DFT results

Compound; Symmetry; Theory; Remark; Formation enthalpy [eV/atom]; expt.
YNiSiN; P4/nmm, #129; HSE; doubtful: it includes the strain energy of another functional's geometry; -1.19; -
BaCdSn; Imm2, #44; GGA-PBEsol; -; -0.57; -
Mg2Mn3O8; P6_3mc, #186; GGA-PBEsol; -; -2.08; -
CsScS2; R-3m, #166; r²SCAN; -; -1.97; -
NbMn4Cd; F-43m; rSCAN; doubtful: it includes the strain energy of another functional's geometry; 0.13; -
ordered PbSi1.5Ge1.5; Cm, #8; r²SCAN; -; 0.24; -
BaSi2; P63/mmc; r²SCAN; -; -0.43; BaSi2 (Pnma): formation enthalpy -140 kJ/mol (powder, Knudsen effusion vapour pressures)
Sc2AgF8; C2/m, #12; r²SCAN; -; -3.35; -
HfZr2VN4; P-6m2; HSE; -; -1.49; -
AuCuGa4; P4/mmm, #123; rev-vdW-DF2; doubtful: it includes the strain energy of another functional's geometry; -0.14; -
MgHf2Sn; P4/mmm; rMS-RPBEl; -; -0.20; -
Al2GaB6; R-3m, #166; LDA; -; 0.08; -
Ag2SrSnCl6; R3; PET-MAD-S 1.6 (machine-learned potential); -; -1.43; -
PtCu; Pm-3m, #221; LDA; -; -0.09; -
In5AlP4As2; P3m1, #156; r²SCAN; -; -0.41; -
Cu2TiAs2; P-3m1, #164; HSE; -; -0.43; -
Ti4In3; P6/mmm; PET-MAD-S 1.6 (machine-learned potential); -; -0.09; -
Ti2Ag3; C2/m, #12; HSE; -; 0.08; -
ZnGeSe3; R-3, #148; r²SCAN; -; -0.32; -
LuSeCl; F-43m, #216; GGA-PBEsol; -; -1.82; -
CaTlSCl; R3m, #160; rVV10; -; -1.75; -
ordered Nb3Mo0.5W1.5; Amm2, #38; PET-OMAD-S (machine-learned potential); -; -0.05; -
B3As2N; Cmc2_1, #36; GGA-PBEsol; -; -0.15; -
SnHg3ZnS5; R3m; MACE-MPA-0 (machine-learned potential); -; -0.25; -